Computed values

BaCuAs (space group P-6m2, #187) was studied in r2SCAN, where its theoretical E<sub>g</sub>^dir equals 0.895 eV. Ti<sub>2</sub>VSi<sub>2</sub> (space group P4/mbm, #127) was studied in HISS, where its volume per atom equals 14 Å^3/atom. MgZnPb<sub>2</sub>As<sub>4</sub> (space group I-4, #82) (-1.2% uniaxial deformation along [100]) was studied in PBEsol, where its theoretical band gap E<sub>g</sub> equals 0.0 eV. Within HSE06+D3, copper(I) dicyanamide (space group Cmcm, #63) (biaxial ε<sub>∥</sub> = +1%, (001) plane) is found to have a cell length a of 3.613 Å, a lattice parameter b of 6.281 Å, a unit-cell edge length c of 15.61 Å, a ρ of 2.430 g/cm3, a mean NN distance of 1.290 Å and a shortest bond length from N to its first coordination sphere of 1.163 Å. When CuC2N3 (Cmcm) is measured, a = 3.563, b = 6.111, c = 15.259 Å (293 K, powder X-ray diffraction, on the paper's own axes). Ti2Se (space group P63/mmc) (on the lattice of Zr2Se) was studied in HISS, where its average DOS within approximately ±0.2 eV of the Fermi level equals 0.596 states/eV per atom. Within r2SCAN+SOC, LaYAg<sub>2</sub> (space group Amm2, #38) is found to have a formation energy per atom of -0.3 eV/atom. Ti3Mo (space group Immm) was studied in HISS, where its average DOS within approximately ±0.2 eV of the Fermi level equals 0.750 states/eV per atom and its mean Fermi velocity ⟨v<sub>F</sub>⟩ equals 3.834 10⁵ m/s. delta-yttrium(II) hydride was studied in r2SCAN, where its electron-phonon coupling constant λ equals 0.306 and its mean free path of electrons at 300 K equals 9.456 nm. Within rVV10, MoMn2Al (space group Fm-3m) (-4.5% biaxial strain in the (001) plane) is found to have an average DOS within approximately ±0.2 eV of the Fermi level of 0.829 states/eV per atom, a mean Fermi velocity ⟨v<sub>F</sub>⟩ of 2.291 10⁵ m/s, a spin polarisation near the Fermi level of -65.44 %, a largest on-site spin moment of 0.621 μB, an energy difference ΔE with respect to the unstrained lattice of 59.66 meV per atom and a direction-averaged in-plane stress σ<sub>ip</sub> (positive for tension) of -16.22 GPa. Within HSE06, AuSnSb (space group F-43m, #216) is found to have a formation energy per atom of 0.0 eV/atom. barium silicofluoride (space group Fm-3m, #225) ((001)-plane biaxial strain: +4.5%, cell clamped out of plane) was studied in r2SCAN (remark: without LO-TO splitting), where its maximum zone-center phonon frequency (no LO-TO splitting) equals 690 cm^-1. TaNbRu (space group Fmm2, #42) was studied in rev-vdW-DF2, where its average DOS within approximately ±0.4 eV of the Fermi level equals 0.885 states/eV per atom. W<sub>10</sub>CuAg (space group Immm, #71) was studied in EAM (force field), where its bulk modulus equals 247 GPa. Within r2SCAN, kotulskite (PdTe) (space group P63/mmc) (-0.75% uniaxial strain along [0001]) is found to have a lowest ω<sub>opt</sub>(Γ) (< 0 if imaginary) of 70.71 cm^-1. Within PBEsol, Cr<sub>5</sub>NiPt<sub>2</sub>N<sub>2</sub> (space group I4/mmm, #139) (remark: doubtful) is found to have a magnetic moment per atom of 0.4 μB/atom. Within rev-vdW-DF2, orthorhombic SiSe2 (space group Ibam) (at 2 GPa) is found to have a volume per atom of 25 Å^3/atom. When SiSe2 (Ibam) at ambient pressure is measured, the volume is 28.28 Å³/atom (diffraction). Within HSE06, CuScCl4 (space group I-4) is found to have a volume per atom of 30 Å^3/atom. BaMgCu<sub>2</sub>Si<sub>2</sub> (space group P-3m1, #164) was studied in PBEsol, where its lowest ω<sub>opt</sub>(Γ) (< 0 if imaginary) equals 87.51 cm^-1, its phonon-limited in-plane resistivity ρ<sub>ab</sub> at 300 K equals 19.99 uOhm cm, its c-axis electron-phonon resistivity at 300 K equals 39.60 uOhm cm, its electron-phonon coupling constant λ equals 0.460 and its mean free path of electrons at 300 K equals 6.473 nm. WMo<sub>2</sub>STe<sub>2</sub>Se<sub>3</sub> (space group Cm, #8) was studied in r2SCAN+rVV10, where its volume per atom equals 22 Å^3/atom. Y3NiGa3Si2 (space group P-62m) was studied in SevenNet-0 (machine-learned potential), where its lowest ω<sub>opt</sub>(Γ) (< 0 if imaginary) equals 78.78 cm^-1. Ti<sub>2</sub>GeAsTe<sub>2</sub> (space group P-4m2, #115) (in the unit cell of Ti<sub>2</sub>SiAsTe<sub>2</sub>) was studied in r2SCAN+D3(BJ), where its average DOS within approximately ±0.2 eV of the Fermi level equals 0.343 states/eV per atom. PNbO<sub>4</sub> (space group I4<sub>1</sub>/a, #88) was studied in r2SCAN, where its volume per atom equals 10 Å^3/atom. Al2S2IBr (space group Cm) (+3.6% shear strain between [010] and [100]) was studied in rev-vdW-DF2, where its energy difference ΔE with respect to the unstrained lattice equals 0.953 meV per atom and its shear stress component equals 0.297 GPa. Ir<sub>2</sub>PdIn<sub>2</sub>Ga (space group I4mm, #107) was studied in PET-OMAD-S (machine-learned potential), where its polycrystalline shear wave velocity equals 1.902 km/s and its Θ<sub>D</sub> (elastic) equals 253.8 K.